| Compound | Space group | System | Method | Remark | Result | expt. |
|---|---|---|---|---|---|---|
| In2GaAlO6 | P-6m2 | - | DFT-PBE | without LO-TO splitting | highest optical phonon frequency at Γ 695 1/cm | - |
| Zn2GeSiN4 | Pc | -2.4% uniaxial strain along [001] | DFT-PBEsol | - | V/N 10.7 Å^3/atom | - |
| RuCo4Si10 | C2/m | under uniaxial strain of +0.75% in the [010] direction | DFT-PBE | - | density of states within about 0.4 eV of the Fermi energy 0.345 states/eV per atom; energy relative to the unstrained structure 0.408 meV atom⁻¹; uniaxial normal stress (compression negative) 1.349 GPa | - |
| Sc2O3 | P-4m2 | - | DFT-PBEsol | - | V/N 12.6 Å^3/atom | Sc2O3 (Ia-3): volume 11.80 Å³/atom (diffraction) |
| Ga3NP2 | P3m1 | - | PET-OMat-S (machine-learned potential) | - | second-order elastic constant C44 47.91 GPa; Hill-averaged Poisson ratio 0.253; Vickers hardness HV from an empirical formula 7.832 GPa; longitudinal sound velocity vl (polycrystalline) 5.935 km/s; transverse sound velocity vt of the polycrystalline aggregate 3.415 km/s; Debye temperature ΘD from the average sound velocity 432.9 K | - |
| Fe2CoPd5 | P4/mmm | (100) biaxial strain, ε = -1.5% | DFT-PBEsol | - | V/N 13.2 Å^3/atom | - |
| WS2 | P4_2/mnm | - | DFT-r2SCAN | - | density of states within about 0.2 eV of the Fermi energy 0.504 states/eV per atom | - |
| InN | - | - | PBE+D3(BJ) | - | second-order elastic constant C44 45.58 GPa; Hill-averaged Poisson ratio 0.321; Vickers hardness HV from an empirical formula 7.801 GPa; longitudinal sound velocity vl (polycrystalline) 5.407 km/s; transverse sound velocity vt of the polycrystalline aggregate 2.776 km/s; Debye temperature ΘD from the average sound velocity 367.7 K | Vickers hardness 11.2 GPa, Debye temperature 660 K (calorimetric, fit over narrow temperature range, heat capacity Debye fit); InN (P63mc): C44 55 GPa (film, grazing-incidence inelastic x-ray scattering) |
| ordered In0.2Al0.8N | R-3m | (0001) biaxial strain, ε = -2.25% | DFT-PBEsol | - | softest optical mode frequency at q = 0 (negative if unstable) 120.7 1/cm; mean electronic dielectric constant ε∞ 5.856; directionally averaged long-wavelength refractive index 2.420; extraordinary minus ordinary refractive index 0.103 | In0.2Al0.8N (alloy, P63mc): electronic permittivity 4.8 (film, along c, 300 K, spectroscopic ellipsometry), size of the birefringence 0.068 (film, at 413 nm, optically positive, spectroscopic ellipsometry) |
| MgS2 | R-3m | strained +3% in shear between [0001] and [1-100] | DFT-PBEsol | without LO-TO splitting | highest optical phonon frequency at Γ 508 1/cm | - |
| InTlNSb | P3m1 | - | PET-OMat-S (machine-learned potential) | - | second-order elastic constant C44 0.45 GPa; Hill-averaged Poisson ratio 0.433 | - |
| Pb2ZrTiO6 | I4mm | (001) biaxial strain, ε = -2.4% | DFT-PBE | - | energy relative to the unstrained structure 6.474 meV atom⁻¹; average in-plane stress (tensile positive) -1.944 GPa | - |
| wurtzite GaAs | P6_3mc | at 1 GPa | PBE0 | - | computed bandgap energy 1.56 eV | GaAs (phase not stated) at ambient pressure: band gap 1.43 eV (E0 gap) |
| spinel CdGa2O4 | Fd-3m | +2% uniaxial strain along [110] | DFT-PBE | - | V/N 12.0 Å^3/atom | - |
| GaN | - | under uniaxial strain of +1.5% in the [11-20] direction | RPBE | without LO-TO splitting | highest optical phonon frequency at Γ 635 1/cm | unstrained GaN (P63mc): highest zone-centre phonon 692 cm⁻¹ (300 K, inelastic x-ray scattering) |
| hexagonal diamond Si | P6_3/mmc | (10-10) biaxial strain, ε = -0.5% | DFT (LDA) | doubtful: the gap is so narrow that the bands may be inverted | directional harmonic mean hole mass ⟨1/mh*⟩⁻¹ 0.269 m₀ | unstrained Si (phase not stated): hole mass 0.16 m_e (lowest hole mass) |
| Ge2Si3 | Imm2 | - | DFT (LDA) | - | heat of formation 0.01 eV/atom | - |
| Hf3Sn | Fm-3m | - | PET-OMat-S (machine-learned potential) | - | V/N 21.6 Å^3/atom | - |
| Sc3AlN4 | R-3m | -0.5% uniaxial strain along [11-20] | DFT-PBE | - | energy relative to the unstrained structure 0.329 meV atom⁻¹; uniaxial normal stress (compression negative) -1.801 GPa | - |
| CdHgSSe | R3m | +0.8% uniaxial strain along [0001] | Stillinger-Weber (force field) | - | V/N 26.5 Å^3/atom | - |
| Mo4GaSe8 | F-43m | - | DFT-PBEsol | - | V/N 20.0 Å^3/atom | volume 20.20 Å³/atom (65 K, diffraction) |
| ordered ZnS0.5Se0.5 | P-4m2 | - | GW (G₀W₀@PBE) | - | computed minimum direct band gap 2.650 eV | - |
| Al4Te2SeS | P3m1 | +3% biaxial strain parallel to (0001), zero out-of-plane strain | PBE+D3(BJ) | - | average distance from each atom to its closest neighbor 2.547 Å; shortest Se nearest-neighbour distance 2.528 Å; first-shell Se bond distance (max.) 2.528 Å | - |
| FeBr3 | R-3 | - | DFT (LDA) | - | net spin moment 0.00 Bohr magnetons per atom | - |